Calculated properties

Compound & Space group & Case & Theory & Remark & Result & measured \\
\hline
Al7P2As3Bi2 & R3m & - & r2SCAN & - & length of lattice vector a 4.096 Å; length of lattice vector c 70.73 Å; density 4.332 g/cm3; average distance from each atom to its closest neighbor 2.471 Å; shortest P–X distance (X in the first shell) 2.366 Å; d$_{max}$ from P to its first coordination shell 2.464 Å & - \\
Ba2HfGeO6 & P4/mmm & - & SevenNet-0 (machine-learned potential) & without LO-TO splitting & highest optical phonon frequency at Γ 695 cm-1 & - \\
WMo2S6 & - & sheet, +1.5% biaxial strain in its plane & rev-vdW-DF2 & - & electron affinity (EA) 4.59 eV & - \\
hexagonal YHCl$_{2}$ & #194 & - & GLLB-SC & - & m$_{e}$* 1.56 mₑ & - \\
tetragonal CeIrSn$_{3}$ intermetallic & #107 & - & HISS & - & calculated band-gap energy 0.00 eV & - \\
Au4In & Imma & - & HSE06 & - & DOS near E$_{F}$ (about ±0.2 eV) 0.261 states/eV per atom & - \\
tetragonal scandium palladium zinc silicide (Sc$_{2}$Pd$_{3}$ZnSi$_{4}$) & #115 & - & r2SCAN & - & DOS near E$_{F}$ (about ±0.2 eV) 0.300 states/eV per atom; Hill shear modulus 53.92 GPa; Young's modulus E in the Hill approximation 143.1 GPa; C$_{11}$ 189.4 GPa; C$_{12}$ 95.51 GPa; C$_{13}$ 112.7 GPa & - \\
beta-magnesium molybdate & - & biaxially strained by -1.5% in the (001) plane & PBEsol & - & volume per atom 13.1 Å^3/atom & unstrained MgMoO4 (C2/m): volume 13.23 Å³/atom (293 K, diffraction) \\